Calculations on WVZrC<sub>2</sub> (space group R3m, rhombohedral) (-1.2% biaxial strain in the (0001) plane) with TPSS yield a computed energy band gap of 0.0 eV.
Calculations on InGa2AlO6 (space group R3) with MACE-MPA-0 (machine-learned potential) yield a K<sub>0</sub> of 186 GPa.
With r2SCAN, we obtain for In4Ga2PAs5 (space group C2) a computed energy band gap of 0.4 eV.
Calculations on Hf<sub>2</sub>SnBaO<sub>6</sub> (space group Amm2, orthorhombic) (+1.5% uniaxial strain along [100]) with PBE yield a lattice constant a of 8.488 Å, a unit-cell edge length b of 5.894 Å, a cell length c of 5.984 Å, a calculated density of 7.864 g/cm3, a nearest-neighbor distance averaged over all atoms of 2.163 Å and a shortest center-to-vertex distance in the Ba coordination polyhedron of 2.879 Å.
With LDA+U, we obtain for CuSe<sub>2</sub>O<sub>5</sub> (copper(II) diselenite) (space group C2/c, monoclinic) (-1.5% biaxial strain in the (010) plane) (remark: not the ground state) a largest on-site spin moment of 0.000 μB. Measurements on CuSe2O5 (C2/c) find an ordered moment of 0.52 μB (for Cu, at 6 K, by neutron diffraction, on a single crystal).
With PBE0@PBE, we obtain for AlGaZnO<sub>4</sub> (space group Imma, orthorhombic) (+4.5% biaxial strain in the (100) plane, other dimensions held) a computed direct band gap of 4.917 eV.
Calculations on Zr<sub>3</sub>CN (space group R-3, rhombohedral) with PET-MAD-S 1.6 (machine-learned potential) (remark: without LO-TO splitting) yield a highest phonon wavenumber at q = 0 (without LO–TO splitting) of 574 cm^-1.
Calculations on NiBaSe<sub>2</sub> (space group R-3m, rhombohedral) (+2% biaxial strain in the (0001) plane, other dimensions held) with PBEsol yield a largest on-site spin moment of 1.137 μB, an E<sub>strained</sub> − E<sub>unstrained</sub> of 7.376 meV atom⁻¹ and a mean in-plane stress σ<sub>∥</sub> (positive = tensile) of 2.488 GPa.
With PBE+U, we obtain for BaCr7O12 (space group Im-3) a volume of 11 Å³/atom.
With PBE, we obtain for InVO<sub>4</sub> (indium orthovanadate) (space group I4<sub>1</sub>/a, tetragonal) a computed energy band gap of 1.7 eV.
Calculations on GeSi<sub>2</sub>N<sub>4</sub> (space group P2<sub>1</sub>/m, monoclinic) (+1% uniaxial strain along [001], other dimensions held) with PBE yield a directional harmonic mean hole mass ⟨1/m<sub>h</sub>*⟩⁻¹ of 1.196 m₀, an E<sub>strained</sub> − E<sub>unstrained</sub> of 1.205 meV atom⁻¹ and an applied uniaxial stress (σ > 0 for tension) of 3.644 GPa.
With EAM (force field), we obtain for FePtNi6 (space group P4/mmm) an isotropic shear modulus μ (Hill approximation) of 70.99 GPa, a Young's modulus (Voigt–Reuss–Hill average) of 188.9 GPa, an elastic stiffness coefficient c<sub>11</sub> of 241.6 GPa, an elastic stiffness coefficient c<sub>12</sub> of 158.4 GPa, an elastic stiffness coefficient c<sub>13</sub> of 163.7 GPa and an elastic stiffness coefficient c<sub>33</sub> of 218.5 GPa.